At the DFT (r2SCAN) level, CsRbTeF6 [P3] (+1% biaxial strain in the (0001) plane) (remark: without LO-TO splitting) shows an ω_max(Γ) of 523 cm⁻¹.
According to HSE06+D3(BJ), MgVI4 [#166] (remark: without LO-TO splitting) has an ω_max(Γ) of 295 cm⁻¹.
At the DFT-PBEsol level, Pb5Sn3Se8 [#166] (remark: without LO-TO splitting) shows an ω_max(Γ) of 151 cm⁻¹.
At the DFT (r2SCAN) level, Li2CaMgBr4Cl2 [#1] (-1% uniaxial strain along [010]) (remark: without LO-TO splitting) shows an ω_max(Γ) of 294 cm⁻¹.
At the DFT (r2SCAN) level, In3Ga4As7 [#160] (remark: without LO-TO splitting) shows an ω_max(Γ) of 272 cm⁻¹.
According to DFT-PBEsol, Ru5Al2 [R-3m] (on the lattice of Fe5Al2) (remark: without LO-TO splitting) has an ω_max(Γ) of 438 cm⁻¹.
At the GFN1-xTB (tight binding) level, GeBi2Se4 [#166] (at 0.5 GPa) (remark: without LO-TO splitting) shows an ω_max(Γ) of 213 cm⁻¹.
According to HSE12, Ti4MoCo3 [#123] (remark: without LO-TO splitting) has an ω_max(Γ) of 317 cm⁻¹.
At the hybrid DFT (HSE06) level, WMnFeAl [#216] (+1% biaxial strain in the (001) plane) (remark: without LO-TO splitting) shows an ω_max(Γ) of 366 cm⁻¹.
At the DFT-PBEsol level, Mg5Se2Te3 [I-4m2] (-0.8% uniaxial strain along [001]) (remark: without LO-TO splitting) shows an ω_max(Γ) of 295 cm⁻¹.
At the DFT (r2SCAN) level, Tl6Si5 [#167] (remark: without LO-TO splitting) shows an ω_max(Γ) of 421 cm⁻¹.
According to DFT-PBEsol, epsilon-FeSi-type nickel monosilicide (+2.4% uniaxial strain along [001], other dimensions held) (remark: without LO-TO splitting) has an ω_max(Γ) of 369 cm⁻¹. When NiSi (Pnma) is measured, the highest zone-centre phonon is 398 cm⁻¹ (film, Raman scattering at room temperature).
According to HSEsol, Mg2La2Pd [I4/mmm] (+3% biaxial strain in the (001) plane) (remark: without LO-TO splitting) has an ω_max(Γ) of 213 cm⁻¹.
According to DFT (r2SCAN), MgBe2SeS2 [#9] (remark: without LO-TO splitting) has an ω_max(Γ) of 552 cm⁻¹.
At the GAM level, TiSe2 (titanium diselenide) [#14] (remark: without LO-TO splitting) shows an ω_max(Γ) of 264 cm⁻¹.
At the DFT (r2SCAN) level, MgLaCuP2 [#156] (-2.4% biaxial strain in the (11-20) plane, other dimensions held) (remark: without LO-TO splitting) shows an ω_max(Γ) of 404 cm⁻¹.